DFT results

Q: What does r²SCAN give for CoO2Pt delafossite (pressure: 5 GPa)?
A: The a-axis lattice constant is 2.803 angstrom, the unit cell dimension c is 17.79 angstrom, the mass per unit volume is 11.77 g/cm3, the mean NN distance is 1.914 angstrom, the min. Co–1NN distance is 1.887 angstrom and the longest Co bond length in the first coordination shell is 1.887 angstrom.
As measured, CoO2Pt (delafossite, R-3m) at ambient pressure has a = 2.82, c = 17.8 Å.

Task: estimate the r²SCAN result for Al2As3In (Imm2) (pressure: 2 GPa).
Answer: a-axis lattice constant 4.070 angstrom, lattice parameter b 12.21 angstrom, unit cell dimension c 5.766 angstrom, mass per unit volume 4.560 g/cm3, mean NN distance 2.459 angstrom and min. As–1NN distance 2.428 angstrom

Q: What does r²SCAN give for CHf2N2Zr (P3m1) (ε_[11-20] = +3%, uniaxial)?
A: The a-axis lattice constant is 3.259 angstrom, the unit cell dimension c is 7.889 angstrom, the mass per unit volume is 10.98 g/cm3, the mean NN distance is 2.250 angstrom, the min. Zr–1NN distance is 2.301 angstrom and the longest Zr bond length in the first coordination shell is 2.399 angstrom.

Task: estimate the r²SCAN result for AlGa2NP2 (Imm2) (under biaxial strain of -1% in the (001) plane).
Answer: a-axis lattice constant 3.577 angstrom, lattice parameter b 3.635 angstrom, unit cell dimension c 15.24 angstrom, mass per unit volume 4.062 g/cm3, mean NN distance 2.155 angstrom and min. N–1NN distance 1.987 angstrom

Q: What does r²SCAN give for Al2InN3 (P3m1) (ε_[0001] = +1%, uniaxial)?
A: The a-axis lattice constant is 3.220 angstrom, the unit cell dimension c is 8.104 angstrom, the mass per unit volume is 4.809 g/cm3, the mean NN distance is 1.925 angstrom, the min. N–1NN distance is 1.862 angstrom and the longest N bond length in the first coordination shell is 2.193 angstrom.

Task: estimate the r²SCAN result for AlPt (P4/mmm).
Answer: a-axis lattice constant 3.091 angstrom, unit cell dimension c 3.019 angstrom, mass per unit volume 12.79 g/cm3, mean NN distance 2.656 angstrom and avg. distance from Al to its 12 NNs 2.789 angstrom
In experiments on AlPt (P213), the density is 12.8 g/cm³ (X-ray).

Q: What does HSE06 give for ordered Mg0.5Hg0.5Te (P-4m2) (under biaxial strain of -1% in the (001) plane)?
A: The a-axis lattice constant is 4.577 angstrom, the unit cell dimension c is 6.546 angstrom, the mass per unit volume is 5.812 g/cm3, the mean NN distance is 2.803 angstrom, the min. Te–1NN distance is 2.792 angstrom and the longest Te bond length in the first coordination shell is 2.836 angstrom.

Q: What does r²SCAN give for CuInSiTe4 (I-4)?
A: The a-axis lattice constant is 6.249 angstrom, the unit cell dimension c is 11.35 angstrom, the mass per unit volume is 5.371 g/cm3 and the mean NN distance is 2.585 angstrom.

Task: estimate the r²SCAN result for ZnSnBi2 (I-42d) (+1.5% uniaxial strain along [001]).
Answer: a-axis lattice constant 6.470 angstrom, unit cell dimension c 13.32 angstrom, mass per unit volume 7.171 g/cm3, mean NN distance 2.782 angstrom, min. Zn–1NN distance 2.730 angstrom and longest Zn bond length in the first coordination shell 2.730 angstrom

Task: estimate the r²SCAN result for AgInTe2 (I-42m) (under biaxial strain of +0.5% in the (110) plane).
Answer: a-axis lattice constant 6.375 angstrom, unit cell dimension c 13.94 angstrom, mass per unit volume 5.603 g/cm3, mean NN distance 2.686 angstrom, min. In–1NN distance 2.859 angstrom and longest In bond length in the first coordination shell 2.863 angstrom
Experiment gives unstrained AgInTe2 (chalcopyrite, I-42d) a density of 6.12 g/cm³ (X-ray).

Q: What does r²SCAN give for Y3AsSe2 (C2/m)?
A: The a-axis lattice constant is 7.087 angstrom, the lattice parameter b is 4.092 angstrom, the unit cell dimension c is 10.01 angstrom, the mass per unit volume is 5.714 g/cm3, the mean NN distance is 2.869 angstrom and the avg. distance from As to its 6 NNs is 2.850 angstrom.

Q: What does r²SCAN give for BaCu2Mg2 (I4/mmm) (ε_[001] = +0.75%, uniaxial)?
A: The a-axis lattice constant is 4.388 angstrom, the unit cell dimension c is 12.27 angstrom, the mass per unit volume is 4.400 g/cm3, the mean NN distance is 2.854 angstrom, the min. Ba–1NN distance is 3.373 angstrom and the longest Ba bond length in the first coordination shell is 3.772 angstrom.